Calculated properties

With TPSS, we obtain for a neutral germanium-on-sulfur antisite in a sheet of germanium monosulfide (GeS) (periodic cell with 32 atoms) a computed widest gap near the Fermi level of 0.835 eV and a computed gap between filled and empty levels of 0.835 eV.

Calculations on the neutral tellurium self-interstitial in ordered W0.5Mo0.5Te2 (#164) (periodic cell with 36 atoms) with HSE06@PBE yield a computed widest gap near the Fermi level of 0.827 eV and a computed gap between filled and empty levels of 0.827 eV.

With SCAN, we obtain for ordered Sn0.5Si0.5O2 (#113) a computed widest gap near the Fermi level of 2.758 eV and a computed gap between filled and empty levels of 2.758 eV.

Calculations on Bi substituting for Te (site 2 of 3) in Mo2SeTe3 (P3m1) (8.33% Bi) with GGA-PBE yield a computed widest gap near the Fermi level of 0.378 eV and a computed gap between filled and empty levels of 0.000 eV.

With GGA-PBE, we obtain for a phosphorus-on-sulfur substitution (site 6 of 7) in ordered ZnS0.875Se0.125 (#156) (1 out of 21) a computed widest gap near the Fermi level of 1.785 eV and a computed gap between filled and empty levels of 0.000 eV.

Calculations on indium(III) fluoride (InF3) (#167) with HSE06@PBE yield a computed widest gap near the Fermi level of 6.102 eV and a computed gap between filled and empty levels of 6.102 eV. Measurements on it find a band gap of 8.2 eV.

Calculations on AlIn2Ga2P5 (#119) with HSE06@PBE yield a computed widest gap near the Fermi level of 1.842 eV and a computed gap between filled and empty levels of 1.842 eV.

With r2SCAN+D3(BJ)-ATM, we obtain for a sulfur-on-nitrogen substitution (site 7 of 8) in YSc5In2N8 (#160) (1 out of 24) a computed widest gap near the Fermi level of 1.020 eV and a computed gap between filled and empty levels of 0.000 eV.

With HSE, we obtain for boron nitride (BN) (#42) a computed widest gap near the Fermi level of 4.640 eV and a computed gap between filled and empty levels of 4.640 eV. Measurements on BN (adamantine) find a band gap of 6.5 eV (300 K).

Calculations on MoSSe (#164) with PBE0 yield a computed widest gap near the Fermi level of 2.027 eV and a computed gap between filled and empty levels of 2.027 eV. In experiments on MoSSe (P3m1), the band gap is 1.96 eV (film, 1 layer, 13 K, scanning tunnelling spectroscopy).

Calculations on F substituting for O in O3-NaCrO2 (R-3m) (1 in 14) with HSE (remark: not the ground state) yield a computed widest gap near the Fermi level of 2.675 eV, a computed gap between filled and empty levels of 0.912 eV, a net spin moment of the cell of 22 μB and a largest spin moment on one atom of 3.156 μB.

Calculations on Ga substituting for Cd in CdInAlO4 (Imma) (1 in 4) with PW91 yield a computed widest gap near the Fermi level of 1.461 eV and a computed gap between filled and empty levels of 0.000 eV.

With r²SCAN, we obtain for ordered Hf0.75Zr0.25O2 (#38) a computed widest gap near the Fermi level of 4.981 eV and a computed gap between filled and empty levels of 4.981 eV.

Calculations on a neutral sulfur vacancy defect (4-fold site) in CdBiS2Br (#12) (periodic cell with 30 atoms) with PBE0@PBE yield a computed widest gap near the Fermi level of 2.184 eV and a computed gap between filled and empty levels of 2.184 eV.

Calculations on a neutral silicon vacancy defect in beta-silicon nitride (periodic cell with 28 atoms) with PBE+D3 yield a computed widest gap near the Fermi level of 3.286 eV and a computed gap between filled and empty levels of 0.000 eV. Experimentally, undoped Si3N4 (amorphous) has a band gap of 5.0 eV (stoichiometric).

Calculations on ordered Sn0.75Ge0.25O2 (#47) with HSE06@PBE yield a computed widest gap near the Fermi level of 2.611 eV and a computed gap between filled and empty levels of 2.611 eV.